Calculated properties

crystal  space group  case  theory  remark  result  measured
triclinic YbVO3  P-1  -  r2SCAN+U  -  V/N 10.9 Å³/atom  YbVO3 (Pnma): volume 10.99 Å³/atom (diffraction)
double perovskite Ba2InSbO6  -  -  perturbation theory (r2SCAN)  -  optical dielectric constant (AMSET input) 4.3  -
Zr3PbN  Cmcm  -  r2SCAN  -  mass density 8.69 g cm⁻³; ΔE vs. competing phases -12 meV atom⁻¹; energy of cohesion 5.95 eV per atom; Fermi-level density of states 0.44 per eV per atom  -
monoclinic BaV3O8  P2_1/m  -  r2SCAN+U with the gap of HSE06, with independent particles  -  film extinction coefficient at 365 nm 0.28; film refractive index at 365 nm 2.45  -
orthorhombic Sc11Cu4Al9  Cmmm  (110) surface plane  r2SCAN  -  surface formation energy 1.52 J m⁻²  -
MgCdTe2  P-4m2  -  r2SCAN+rVV10  -  V/N 34.0 Å³/atom  -
monoclinic Na2ZnPtO4  P2/c  temperature: 300  Boltzmann equation in r2SCAN  -  mean κ_lat at T = 300 K obtained by solving the phonon Boltzmann equation with r2SCAN force constants 6.47 W/(m K); lowest directional κ_L at 300 K (r2SCAN, phonon BTE) 4.35 W/(m K); lattice thermal conductivity anisotropy ratio κ_max/κ_min at 300 K (BTE, r2SCAN) 2.20; mean relative phonon linewidth at 300 K (BTE, r2SCAN) 1.88 %  -
rhombohedral Zr3NbC4  R-3m  -  r2SCAN  -  electrical resistivity of a square nanowire 8 nm wide at 300 K (r2SCAN, with any SOC correction) 59.2 micro-ohm cm; Drude transport lifetime τ_tr at T = 300 K 7.4 fs; phonon-limited resistivity at 77 K from the Ziman formula (r2SCAN, including any spin-orbit correction) 3.65 micro-ohm cm; intraband plasma energy at the r2SCAN level 4.24 eV; r2SCAN phonon-limited temperature coefficient of resistivity α at 300 K with any correction for spin-orbit coupling 0.447 % per K; resistivity anisotropy ρ_max/ρ_min (r2SCAN, with any spin-orbit correction) 1.03  -
hexagonal Sr3SbBO3  P6_3/mmc  (0001) surface plane  r2SCAN+rVV10  may be polar  surface formation energy 1.02 J m⁻²  -
GeP2S6  R3  -  r2SCAN+rVV10  -  V/N 21.2 Å³/atom  -
orthorhombic TaNbO5  Pnma  -  r2SCAN+rVV10  -  total magnetic moment per atom 0.00 μB per atom  -
orthorhombic BeSiN2  Pna21  -  r2SCAN+rVV10  -  mass density 3.25 g cm⁻³; ΔE vs. competing phases -150 meV atom⁻¹; energy of cohesion 6.03 eV per atom  density 3.24 g/cm³ (298 K, X-ray)
trigonal HfTa3C2  P-3m1  -  r2SCAN  -  plasma frequency anisotropy ω_p,mid/ω_p,max along the principal axes 0.82; total solar absorptance of a smooth, flat surface 49 %; light transmittance τ_v of a layer of thickness 10 nm under daylight illumination 26 %; −ε_1/ε_2 at 633 nm 0.00; reflectance at 633 nm 49 %; polarization contrast in reflectance at 633 nm 5 points  -
Ti4Ir3  P-1  (1-11) surface  r2SCAN  -  surface formation energy 2.11 J m⁻²  -
tetragonal BaAu2S2  I4_1/amd  -  HSE06  -  calculated lowest direct bandgap 2.56 eV; calculated E_gap with SO coupling 2.46 eV  optical gap 2.49 eV (at an unstated temperature), band gap 2.49 eV
rhombohedral Ti5Sn2  R-3m  (0001) surface plane  r2SCAN  -  surface formation energy 1.34 J m⁻²  -
Ca2PbSi3O9  P-1  -  r2SCAN  -  a-axis lattice thermal conductivity at 300 K (r2SCAN, phonon BTE) 1.90 W/(m K); r2SCAN lattice thermal conductivity κ_L in the b direction at 300 K from the phonon Boltzmann equation 1.90 W/(m K); lattice thermal conductivity along the c axis at 300 K (BTE, r2SCAN) 1.56 W/(m K); phonon MFP at 50% of cumulative κ_L at 300 K from the Boltzmann transport equation with r2SCAN 20.0 nm; lattice contribution to the thermal conductivity at 300 K (directional average, single isotope per element, r2SCAN + BTE) 1.86 W/(m K); r2SCAN BTE 4ph share of heat-carrying phonon scattering at T = 300 K 9.5 %  -
orthorhombic Fe5B6  Cmmm  -  r2SCAN  -  V/N 7.9 Å³/atom  -
tetragonal SmCrO4  I4_1/amd  -  r2SCAN  -  formation energy per atom -2.82 eV per atom  -
PbNb6Te8  P-3  -  r2SCAN  -  total magnetic moment per atom 0.00 μB per atom  -
Mn3ZnN antiperovskite  -  -  r2SCAN  -  V/N 12.3 Å³/atom  volume 11.88 Å³/atom (diffraction)
tetragonal Y2SiSe  I4_1/amd  temperature: 300  HSE06  -  4ph share of the total scattering rate of heat-carrying phonons at 300 K (HSE06 phonon BTE) 11.7 %; thermal-conductivity-weighted median phonon mean free path at 300 K from HSE06 BTE calculations 56.8 nm  -
Ti5CuSb3  P63/mcm  (11-20) surface  r2SCAN  -  surface formation energy 1.44 J m⁻²  -
cubic PbPtTe  P2_13  -  r2SCAN+rVV10  -  bulk modulus 97 GPa  -